Computed values

r²SCAN+rVV10 predicts that CsYCdSe3 [Cmcm] has a volume of 31 Å³ per atom. As measured, it has a volume of 30.91 Å³/atom (153 K, diffraction).
HSE06+D3 gives Ag$_2$BaO$_2$ [#141] a calculated least direct gap of 3.12 eV, a density of 7.21 g/cm³ and an energy above competing phases of 78 meV/atom.
r²SCAN+U gives FeMgO$_3$ [#146] a largest atomic moment of 3.77 μB, a magnetisation of 0.95 T and a lead of parallel spins over the best other order of 1 meV per magnetic atom.
r²SCAN+rVV10 predicts that PdNbSbO5 [Pm] has a calculated band gap of 1.0 eV.
r²SCAN+rVV10 predicts that CuRbSe [#63] has a highest vibration at Γ, without the longitudinal shift of 317 cm⁻¹, a frequency of the strongest Raman line of 194 cm⁻¹, a scattering efficiency of the strongest Raman line above 50 cm⁻¹ of 174.3 10⁻⁹ per cm and steradian, a scattering efficiency of all the Raman lines above 50 cm⁻¹, longitudinal ones aside of 320.3 10⁻⁹ per cm and steradian and a share of the strongest Raman line in the area of all above 50 cm⁻¹, longitudinal ones aside of 54 %.
DFT (r2SCAN) gives Heusler DyInPd$_2$ (remark: 4f levels left out) a calculated band gap of 0.0 eV.
DFT (r2SCAN) gives Pd3HgPbSe2 [R-3m] a volume of 21 Å³ per atom.
DFT (r2SCAN) gives CuH$_3$Pd$_2$ [#160] a calculated band gap of 0.0 eV.
r²SCAN+rVV10 gives Bi$_3$LaS$_6$ [#11] a net magnetic moment of 0.0 μB per atom.
DFT (r2SCAN) gives BrCl$_2$NaSr [#186] a largest coupling of a longitudinal thickness vibration of 25.5 %, a largest longitudinal piezoelectric strain coefficient of 68.4 pC/N, a largest longitudinal piezoelectric stress coefficient of 0.80 C/m², a largest transverse coefficient e31,f of a clamped film of 0.48 C/m², a largest longitudinal piezoelectric voltage coefficient of 488.3 mV m/N and a largest harvesting figure e31,f²/ε of 2.3 GPa.
r²SCAN+rVV10 gives TiGePo [P4/nmm] a volume of 23 Å³ per atom.
the Bethe-Salpeter equation (on r²SCAN's bands) gives Br$_3$GaSn [#148] a binding energy of the lowest singlet exciton by the Bethe-Salpeter equation of 0.233 eV, a height of the first bright exciton above the lowest singlet of 0.000 meV and a height of the lowest singlet exciton above the lowest triplet of 63.4 meV.
anisotropic Eliashberg theory in PBEsol predicts that Li2In [Cmcm] has a superconducting temperature by anisotropic Eliashberg theory of 0.2 K.
DFT (r2SCAN) gives O$_5$Te$_2$Zn [#60] a formation energy of -1.2 eV per atom.
DD-r²SCANH with spin-orbit coupling predicts that Ba$_2$HO$_3$Sc [#107] has a calculated band gap of 5.9 eV.
r²SCAN+rVV10 predicts that As$_2$InRb$_3$ [#72] has a formation energy of -0.6 eV per atom.